Computed values

1. MoTi2Ge2Si4(0 0 1) slab in No. 21, slab thickness = 19.6 Å: r2SCAN density of states within about 0.2 eV of the Fermi level 0.527 states/eV per atom
2. NiSe4S2F2 in Cm: BEEF-vdW (remark: doubtful: it includes the strain energy of another functional's geometry) formation energy -0.5 eV/atom
3. Cu2Pt9W in No. 123, Co replacing Cu, on 1 of 8 sublattice sites: PBEsol (remark: doubtful: two programs disagree under PBEsol) density of states within about 0.4 eV of the Fermi level 0.928 states/eV per atom, net spin moment of the cell 3.791 μB, largest spin moment on one atom 2.157 μB
4. ordered Fe3Ni4Al0.5Ga0.5 in No. 65: MACE-MPA-0 (machine-learned potential) shear modulus (Hill average) 80.64 GPa, Young's modulus (Hill average) 209.5 GPa, highest zone-centre vibration of the computed cell 337.2 cm⁻¹, energy of mixing from Fe3Ni4Ga and Fe3Ni4Al in the I4/mmm structure 0.988 meV/atom, Poisson's ratio (Hill average) 0.299, longitudinal speed of sound in a polycrystal 5.927 km/s
5. Mo3TaSe6Te2 in No. 1, I replacing Te (next to 1 Mo and 2 Ta), on 1 of 4 sublattice sites: rev-vdW-DF2 density of states within about 0.4 eV of the Fermi level 0.235 states/eV per atom
6. AuBaO2(11-20) slab in No. 166, slab thickness = 10.4 Å: WC work function 4.3 eV
7. LuOBr in No. 166: PET-OMAD-S+D3(BJ) (machine-learned potential) volume 19 Å³/atom [measured: LuOBr (P4/nmm): volume = 19.73 Å³/atom (293 K, diffraction)]
8. fluorite-type MgF2 in Fm-3m: LDA hole mass (harmonic mean over directions) 1.955 m_e
9. PtHfS2Se2 in No. 164, Br replacing Se, on 1 of 8 sublattice sites: HSE06 computed widest gap near the Fermi level 0.916 eV, computed gap between filled and empty levels 0.000 eV, largest spin moment on one atom 0.119 μB
10. HfScLuO5 in No. 36, Cl replacing O (site 2 of 5), on 1 of 20 sublattice sites: optPBE-vdW (remark: doubtful: it includes the strain energy of another functional's geometry) substitution energy 4.8 eV
11. GaV2Ti2S8 in No. 44: r2SCAN density of states within about 0.4 eV of the Fermi level 0.201 states/eV per atom, spin polarisation near the Fermi level 61.93 %, largest spin moment on one atom 1.860 μB
12. ordered Ga0.875Al0.125Se0.875S0.125 in No. 156, Ge replacing Ga (site 4 of 7), on 1 of 21 sublattice sites: r²SCAN+rVV10 (remark: doubtful) net spin moment of the cell 0.250 μB, largest spin moment on one atom 0.042 μB
13. kullerudite (NiSe2), (0 0 1) surface plane, slab thickness = 7.3 Å: LDA (remark: doubtful: it includes the strain energy of another functional's geometry) surface energy 0.7 J/m2
14. RhCaSi in No. 129: HISS density of states within about 0.2 eV of the Fermi level 0.341 states/eV per atom
15. Cu3Au13 in No. 38: r2SCAN lattice constant a 8.002 Å, lattice constant b 7.941 Å, lattice constant c 8.332 Å
16. In2Pt in No. 225, Cd replacing In, on 1 of 16 sublattice sites: PBEsol substitution energy 0.3 eV
17. Cu4BaP2(10-11) slab in No. 166, slab thickness = 3.4 Å: r2SCAN mean distance to the nearest neighbour 2.340 Å, distance between the film's outermost nuclei 3.068 Å, shortest distance between two atoms 2.141 Å
18. Al2InAsSb2(1 0 0) slab in No. 44, slab thickness = 10.8 Å: r2SCAN electron affinity 4.1 eV
19. BiNiO4(1 0 0) slab in No. 109, slab thickness = 10.0 Å: r2SCAN largest spin moment on one atom 1.161 μB
20. bct Sn in I4/mmm, (101) surface, 10.3 Å film: MVS work function 4.3 eV [measured: Sn (β (white), I41/amd): work function = 4.42 eV (photoelectric)]
21. Sn2Si6C7Ge in No. 160, neutral Ge-on-C antisite (site 7 of 7), simulation box of 48 atoms: vdW-DF2 density of states within about 0.4 eV of the Fermi level 0.098 states/eV per atom
22. SrH2PbO2Br2 in Cm, (010) surface, 8.1 Å film: sX-LDA ionization potential 6.3 eV
23. ordered Cd0.4Zn0.6Te0.3S0.1Se0.6 in No. 6: N12 formation energy -0.5 eV/atom
24. Fe5Ga2Si in I4/mmm, Hg substituting for Ga, 25% Hg: PBEsol+SOC density of states within about 0.4 eV of the Fermi level 1.073 states/eV per atom, net spin moment of the cell 15.44 μB, largest spin moment on one atom 2.407 μB, largest orbital moment on one atom, in size 0.050 μB